First-principles data

Compound, Space group, Case, experiment, Theory, Remark, Result
Sn2Pt3S3Se7, P3m1, "neutral Pt vacancy (site 1 of 3), 45-atom cell", -, r²SCAN+rVV10, -, "avg. 1NN radial relaxation around the defect (+ outward, − inward) 0.137 Å; max. displacement of host atoms 0.365 Å"
Zn₆AuPt₂(001), C2/m, slab thickness = 15.7 Å, -, HSE12s, doubtful, work function Φ 3.83 eV
PtTeSe₄, C2/m, "two-dimensional crystal, 3L", -, rVV10, -, density of states N(E) averaged over approximately EF ± 0.2 eV 0.215 states/eV per atom
Au₂Pt₇, P-31m, -, -, EAM (force field), -, "elastic stiffness coefficient c44 36.43 GPa; Poisson's ratio (Voigt–Reuss–Hill average) 0.398; speed of sound (longitudinal, polycrystalline) 3.578 km/s; shear sound speed (polycrystalline) 1.475 km/s; Debye temperature (elastic) 196.5 K"
GaAuCa(110), C2/m, slab thickness = 7.8 Å, -, HSEsol, -, calculated band gap Eg 0.00 eV
Hf₂Se₃, P2₁/m, -, -, PET-MAD-S 1.6 (machine-learned potential), -, K0 68 GPa
RuSc₂GeSi, C2/m, -, -, r²SCAN, -, a 10.11 Å; lattice parameter b 4.068 Å; unit-cell parameter c 9.607 Å; calculated density 5.544 g/cm3; average nearest-neighbor distance ⟨dNN⟩ 2.557 Å; lattice parameter β (conventional cell) 117.9 degrees
TlK, Cmce, "V_K⁰ center (next to 6 K and 4 Tl), calculated in a cell of 24 atoms", -, WC, doubtful, total spin magnetic moment of the cell 0.189 μ_B; largest single-site spin moment (m_max) 0.022 μ_B
TaPt2SSe5, Cm, -, -, BEEF-vdW, -, density of states N(E) averaged over approximately EF ± 0.4 eV 0.457 states/eV per atom
Pd₂SrP₄(100), I4/mmm, slab thickness = 6.9 Å, -, LDA, -, density of states N(E) averaged over approximately EF ± 0.2 eV 0.172 states/eV per atom
Ba2Pd6SnP, R-3m, "neutral Sn-on-Pd antisite, 30-atom cell", -, HSE, "doubtful: the average over energy may be far from the value at the Fermi level itself, and can even change the other way", density of states N(E) averaged over approximately EF ± 0.4 eV 0.320 states/eV per atom
BaCoO3, Cmcm, -, "BaCoO3 (hexagonal, chains of face-sharing CoO6 octahedra, P63/mmc): ordered moment 0.53 μB (for Co, neutron powder diffraction)", HISS, -, largest single-site spin moment (m_max) 2.177 μ_B
SiGeO4, Cmmm, "(010) surface, 6.1 Å film", -, GGA-PBEsol, -, VBM depth below vacuum 8.00 eV
PtRhW, I4mm, -, -, r²SCAN, -, density of states N(E) averaged over approximately EF ± 0.2 eV 0.704 states/eV per atom; average Fermi velocity 5.324 10⁵ m/s
indium monobismuthide(11-20), P-6m2, slab thickness = 12.0 Å, -, MACE-MPA-0 (machine-learned potential), -, surface energy 0.23 J/m²
Ga₄MoVZr, I-4m2, -, -, GGA-PBEsol, -, heat of formation -0.41 eV/atom